Simulation summary

- β-Cu2HgI4 (I-42m): hybrid DFT (HSE06) E_f -0.40 eV per atom
- Sr2AlAsO6 (Fm-3m, no. 225): hybrid DFT (HSE06) E_f -2.51 eV per atom
- Li2Pt3 (R-3m, no. 166): DFT (r2SCAN) E_f -0.52 eV per atom
- (HF)4(ClF) (I4): r2SCAN+D4 E_f -1.35 eV per atom
- Y2CO (R-3m, no. 166): DFT (r2SCAN) E_f -1.95 eV per atom
- NaPb2Sn (P4/mmm): DFT (PBE) E_f -0.11 eV per atom
- Na5LiSn2 (I-42d): DFT (r2SCAN) E_f -0.21 eV per atom
- LiSiBO4 (I-4): DFT (r2SCAN) E_f -2.77 eV per atom
- PdAsS (P213): r2SCAN+rVV10 E_f -0.43 eV per atom
- GaHTe (Cmc21, no. 36): r2SCAN+D4 E_f -0.22 eV per atom
- Ir2Al3 (P-3m1): DFT (r2SCAN) E_f -0.86 eV per atom
- SrMgSbAs (Imm2, no. 44): r2SCAN+rVV10 E_f -0.98 eV per atom
- silicon diselenide (SiSe2) (Pna21, no. 33): r2SCAN+rVV10 E_f -0.47 eV per atom; vs experiment: SiSe2 (Ibam): formation enthalpy = -180 kJ/mol, or -0.61 eV/atom (298 K, thermochemical tables)
- K2BaCdAs2 (Pmc21, no. 26): DFT (r2SCAN) E_f -0.81 eV per atom
- Cd2SI2 (R-3m): r2SCAN+rVV10 E_f -0.69 eV per atom
- Hg3ZrTe2Br6 (P21/c, no. 14): r2SCAN+rVV10 E_f -0.92 eV per atom
- Li3Al2Ta3O12 (R3): DFT (r2SCAN) E_f -3.00 eV per atom
- CaPd2Ge2 (I4/mmm, no. 139): DFT (r2SCAN) E_f -0.74 eV per atom
- 1T-TaTe2 (P-3m1): r2SCAN+rVV10 E_f -0.39 eV per atom
- SrAgH (Cmcm, no. 63): DFT (r2SCAN) E_f -0.36 eV per atom
- ZnIn2ZrS4 (P2/m): r2SCAN+rVV10 E_f -0.94 eV per atom
- KMg4As3 (P4/mmm, no. 123): r2SCAN+rVV10 E_f -0.78 eV per atom
- Rb2CuTaS4 (Fddd, no. 70): r2SCAN+rVV10 E_f -1.27 eV per atom
- YRe2 (Fd-3m): DFT (r2SCAN) E_f -0.20 eV per atom; vs experiment: YRe2 (P63/mmc): formation enthalpy = -32.45 kcal/mol (298 K)
- CaZn2As2 (P-3m1): hybrid DFT (HSE06) E_f -0.78 eV per atom
- BaAlGe (P-6m2): DFT (r2SCAN) E_f -0.57 eV per atom
- Cd3ZnTe4 (Pmn21): r2SCAN+rVV10 E_f -0.52 eV per atom
- InI2F (Cmcm, no. 63): r2SCAN+rVV10 E_f -1.27 eV per atom
- LaI2 (I4/mmm): r2SCAN+rVV10 E_f -1.65 eV per atom
- PtCuBe4 (F222, no. 22): DFT (r2SCAN) E_f -0.32 eV per atom
- YZn2SbO6 (R3): hybrid DFT (HSE06) E_f -2.05 eV per atom
- TaOsSb (F-43m, no. 216): DFT (r2SCAN) E_f -0.34 eV per atom